Task: estimate the DFT (PBE) result for a Sn$_{Ga}$ center in gamma′-Ni$_3$Ga (1 in 8).
Answer: unit-cell edge length a 3.605 angstrom, average of the 12 shortest interatomic distances from the doping site 2.604 angstrom and volume change per atom 1.701 %

Task: estimate the PBE+D3(BJ) result for InGaSeTe [P3m1].
Answer: unit-cell edge length a 4.061 angstrom and cell length c 16.78 angstrom

Task: estimate the DFT (PBEsol) result for In$_6$P$_5$Sb [No. 1].
Answer: unit-cell edge length a 4.230 angstrom, lattice constant b 8.479 angstrom and cell length c 9.447 angstrom

Task: estimate the rev-vdW-DF2 result for an I$_{Te}$ center (next to 3 Ge and 3 Sb) in Ge$_2$SbAsTe$_5$ [No. 156] (5% I).
Answer: unit-cell edge length a 4.241 angstrom, cell length c 16.76 angstrom, average of the 6 shortest interatomic distances from the doping site 3.209 angstrom and volume change per atom 0.511 %

Q: What does r2SCAN meta-GGA give for Ba$_3$HfNb$_2$O$_9$ [No. 123]?
A: The unit-cell edge length a is 4.115 angstrom and the cell length c is 12.40 angstrom.

Q: What does DFT (PBE) give for Ti$_4$NbN$_5$ [No. 87]?
A: The unit-cell edge length a is 6.775 angstrom, the cell length c is 4.292 angstrom, the theoretical density is 5.975 g/cc, the nearest-neighbor distance averaged over all atoms is 2.116 angstrom and the minimum atomic pair distance r$_{min}$ is 2.109 angstrom.

Task: estimate the r2SCAN meta-GGA result for B substituting for C in Ta3C2Si [P63/mmc] (25% B).
Answer: unit-cell edge length a 3.201 angstrom, average of the 6 shortest interatomic distances from the doping site 2.253 angstrom and volume change per atom 1.399 %

Task: estimate the r2SCAN meta-GGA result for a Cl$_{O}$ center (site 3 of 3) in TiV$_3$O$_8$ [No. 65] (1 in 16).
Answer: unit-cell edge length a 6.332 angstrom, lattice constant b 6.947 angstrom, cell length c 5.819 angstrom, average of the 3 shortest interatomic distances from the doping site 2.399 angstrom and volume change per atom 7.787 %

Task: estimate the DFT (PBEsol) result for a Zn$_{Al}$ center (6-fold site) in Al$_2$SiO$_5$ [No. 58] (1 in 8).
Answer: unit-cell edge length a 7.843 angstrom, lattice constant b 7.964 angstrom, cell length c 5.610 angstrom, average of the 6 shortest interatomic distances from the doping site 2.055 angstrom and volume change per atom 1.636 %

Task: estimate the DFT (PBEsol) result for CuAu-ordered InGaSb$_2$.
Answer: unit-cell edge length a 4.458 angstrom and cell length c 6.347 angstrom

Task: estimate the r2SCAN meta-GGA result for a P$_{O}$ center (next to 1 Ga and 3 In) in GaZnInO$_4$ [No. 160] (1 in 16).
Answer: unit-cell edge length a 3.342 angstrom, cell length c 26.56 angstrom, average of the 4 shortest interatomic distances from the doping site 2.392 angstrom and volume change per atom 5.072 %

Q: What does DFT (PBE) give for a Pd$_{Pt}$ center (site 2 of 4) in Pt$_4$NiSi$_5$ [No. 156] (1 in 12)?
A: The unit-cell edge length a is 3.781 angstrom, the cell length c is 12.92 angstrom, the average of the 8 shortest interatomic distances from the doping site is 2.586 angstrom and the volume change per atom is -0.073 %.

Task: estimate the DFT (PBE) result for PtPdSi2 [Pmc21].
Answer: unit-cell edge length a 3.550 angstrom, lattice constant b 6.079 angstrom, cell length c 5.636 angstrom, theoretical density 9.766 g/cc, nearest-neighbor distance averaged over all atoms 2.447 angstrom and minimum atomic pair distance r$_{min}$ 2.427 angstrom

Task: estimate the DFT (PBEsol) result for HfZr$_3$O$_8$ [No. 25].
Answer: unit-cell edge length a 3.575 angstrom, lattice constant b 7.149 angstrom and cell length c 5.159 angstrom

Q: What does r2SCAN+D3(BJ) give for In$_5$GaSe$_4$S$_2$ [No. 8]?
A: The unit-cell edge length a is 16.79 angstrom, the lattice constant b is 3.915 angstrom, the cell length c is 12.29 angstrom, the theoretical density is 5.116 g/cc, the nearest-neighbor distance averaged over all atoms is 2.550 angstrom and the interaxial angle β in the conventional cell is 124.7 °.

Q: What does DFT (PBEsol) give for Pt$_2$GeSi [No. 31]?
A: The unit-cell edge length a is 3.626 angstrom, the lattice constant b is 5.707 angstrom, the cell length c is 6.015 angstrom, the theoretical density is 13.10 g/cc, the nearest-neighbor distance averaged over all atoms is 2.461 angstrom and the minimum atomic pair distance r$_{min}$ is 2.424 angstrom.

Task: estimate the PBE+D3(BJ) result for InGaTe2 [Pm].
Answer: unit-cell edge length a 7.262 angstrom, lattice constant b 4.185 angstrom, cell length c 8.807 angstrom, theoretical density 5.674 g/cc, nearest-neighbor distance averaged over all atoms 2.648 angstrom and interaxial angle β in the conventional cell 105.9 °

Q: What does DFT (PBEsol) give for Ga$_3$AlO$_6$ [No. 8]?
A: The unit-cell edge length a is 12.15 angstrom, the lattice constant b is 3.005 angstrom and the cell length c is 5.773 angstrom.

Task: estimate the DFT (PBE) result for InAlN$_2$ [No. 156].
Answer: unit-cell edge length a 3.344 angstrom and cell length c 21.92 angstrom

Task: estimate the r2SCAN+rVV10 result for I substituting for Te (site 4 of 4) in SnGe4SeTe4 [Cm] (1 in 12).
Answer: unit-cell edge length a 7.227 angstrom, lattice constant b 4.152 angstrom, cell length c 18.28 angstrom, average of the 3 shortest interatomic distances from the doping site 3.075 angstrom and volume change per atom -0.078 %

Task: estimate the r2SCAN meta-GGA result for a Ca$_{Ba}$ center in BaPtSi$_3$ [No. 107] (1 in 5).
Answer: unit-cell edge length a 4.399 angstrom, cell length c 9.976 angstrom, average of the 17 shortest interatomic distances from the doping site 3.309 angstrom and volume change per atom -2.081 %

Task: estimate the DFT (PBE) result for a Cl$_{Se}$ center (site 1 of 4) in a sheet of Sb$_3$GaSe$_4$Te$_2$ (1 in 8) (remark: doubtful: the k-mesh, or the interpolation on it, may be too coarse).
Answer: unit-cell edge length a 4.076 angstrom, lattice constant b 6.842 angstrom, thickness between the outermost atoms 8.412 angstrom and ΔA$_{atom}$/A$_{atom}$ 0.723 %

Task: estimate the DFT (PBEsol) result for WCr$_2$P$_3$ [No. 187].
Answer: unit-cell edge length a 3.114 angstrom, cell length c 9.090 angstrom, theoretical density 8.284 g/cc, nearest-neighbor distance averaged over all atoms 2.328 angstrom and minimum atomic pair distance r$_{min}$ 2.303 angstrom

Q: What does DFT (PBEsol) give for NaLaZr2O6 [Imm2]?
A: The unit-cell edge length a is 5.782 angstrom, the lattice constant b is 8.056 angstrom, the cell length c is 5.729 angstrom, the theoretical density is 5.480 g/cc, the nearest-neighbor distance averaged over all atoms is 2.139 angstrom and the mean bond length at the Zr site for 6-fold coordination is 2.090 angstrom.

Experiment gives Pt2Si (I4/mmm) a = 3.933, c = 5.91 Å.
Q: What does DFT (PBEsol) give for α-Pt$_2$Si?
A: The unit-cell edge length a is 3.930 angstrom and the cell length c is 5.943 angstrom.

Task: estimate the DFT (PBE) result for an In$_{Ca}$ center (10-fold site) in Ca$_3$SiO [No. 74] (8.33% In).
Answer: unit-cell edge length a 6.703 angstrom, lattice constant b 9.463 angstrom, cell length c 6.703 angstrom, average of the 2 shortest interatomic distances from the doping site 2.695 angstrom and volume change per atom 0.584 %

Task: estimate the PBE+D3(BJ) result for Sb4S3SeTe2 [Pm].
Answer: unit-cell edge length a 6.980 angstrom, lattice constant b 4.039 angstrom, cell length c 9.715 angstrom, theoretical density 5.716 g/cc, nearest-neighbor distance averaged over all atoms 2.784 angstrom and interaxial angle β in the conventional cell 103.3 °

Task: estimate the DFT (PBE) result for ZnTlGaO$_4$ [No. 160].
Answer: unit-cell edge length a 3.433 angstrom and cell length c 26.33 angstrom

Task: estimate the DFT (PBEsol) result for an In$_{Si}$ center (site 2 of 5) in Ge$_9$Si$_5$ [No. 8] (1 in 15).
Answer: unit-cell edge length a 6.884 angstrom, lattice constant b 3.974 angstrom, cell length c 22.76 angstrom, average of the 4 shortest interatomic distances from the doping site 2.566 angstrom and volume change per atom 1.256 %

Q: What does DFT (PBE) give for a Br$_{S}$ center in shandite Co$_3$Sn$_2$S$_2$ (1 in 8)?
A: The unit-cell edge length a is 5.420 angstrom, the cell length c is 13.26 angstrom, the average of the 3 shortest interatomic distances from the doping site is 2.347 angstrom and the volume change per atom is 1.966 %.

Q: What does DFT (PBEsol) give for a Co$_{Y}$ center in Ga$_3$YN$_4$ [No. 215] (1 in 4)?
A: The unit-cell edge length a is 4.636 angstrom, the average of the 4 shortest interatomic distances from the doping site is 1.939 angstrom and the volume change per atom is -3.257 %.

Q: What does DFT (PBEsol) give for Zn substituting for Co in CoNiSi4 [Pmmn] (1 in 4)?
A: The unit-cell edge length a is 3.826 angstrom, the lattice constant b is 5.408 angstrom, the cell length c is 7.617 angstrom, the average of the 8 shortest interatomic distances from the doping site is 2.446 angstrom and the volume change per atom is 3.831 %.